Computed values

SrPtCuZn (space group R3m) | r2SCAN | volume: 21.4 Å³/atom
TaW4Mo4 intermetallic (space group I4/mmm) | r²SCAN+rVV10 | volume: 15.9 Å³/atom
Mg3BN3 (space group P4/mmm), +1.5% uniaxial strain along [001] | PBEsol | volume: 10.8 Å³/atom; vs expt.: unstrained Mg3BN3 (P63/mmc): volume 12.46 Å³/atom (diffraction)
niobium germanide Nb7Ge (space group I4/mmm) | PBEsol | volume: 17.1 Å³/atom
Ge3Sn8C (space group P3m1) | PBEsol | volume: 28.5 Å³/atom
Rh4CuZnGa2 (space group P4/mmm) | rMS-RPBEl | volume: 13.3 Å³/atom
Pt8Zr (space group I4/mmm) | MACE-MPA-0 (machine-learned potential) | volume: 16.1 Å³/atom
Y2ZrIr3 intermetallic (space group P4/mmm) | PBEsol | volume: 18.7 Å³/atom
cadmium zinc mercury sulfide Cd4ZnHgS6 (space group P1) | PBEsol | volume: 23.9 Å³/atom
AgCuAu2Sn2 intermetallic (space group Immm), -2% uniaxial strain along [100] | PET-OMat-S (machine-learned potential) | volume: 19.7 Å³/atom
Sc7Ge2Te2 (space group Imm2), -0.75% uniaxial strain along [001] | PET-MAD-S 1.6 (machine-learned potential) | volume: 22.3 Å³/atom
RuCo5Cu2 intermetallic (space group P-6m2) | PET-OMat-S (machine-learned potential) | volume: 11.6 Å³/atom
RuCo3Ag (space group R3m) | MACE-MPA-0 (machine-learned potential) | volume: 13.1 Å³/atom
Al2Ge2O7 (space group P4_32_12) | r2SCAN | volume: 10.6 Å³/atom; vs expt.: Al2Ge2O7 (C2/c): volume 11.39 Å³/atom (diffraction)
C6H8Al2O4 (space group P-1), +2% uniaxial strain along [001] | rVV10 | volume: 9.9 Å³/atom
tin silicide SnSi5 (space group P-3m1) | GFN1-xTB (tight binding) | volume: 23.3 Å³/atom
KUF6 (space group R-3) | N12 | volume: 17.1 Å³/atom
AlGa2As2Sb (space group P3m1) | GAM | volume: 26.8 Å³/atom
Al2CoNi2FeMn2 (space group P-4m2) | PBEsol | volume: 11.4 Å³/atom
CuAu5In2 (space group Pmm2), +2% biaxial strain in the (010) plane | MACE-MPA-0 (machine-learned potential) | volume: 18.5 Å³/atom
ZrNi3Ge2Si2 (space group Pm) | SevenNet-l3i5 (machine-learned potential) | volume: 14.5 Å³/atom
HgCd5S3Te3 (space group Cm), +0.8% biaxial strain in the (001) plane | PBEsol | volume: 29.5 Å³/atom
hafnium tungsten selenide HfWSe4 (space group P-3m1) | optB88-vdW | volume: 23.7 Å³/atom
Hg2Ge2PAs3 (space group C2), -0.5% biaxial strain in the (001) plane | PET-OMat-S (machine-learned potential) | volume: 25.6 Å³/atom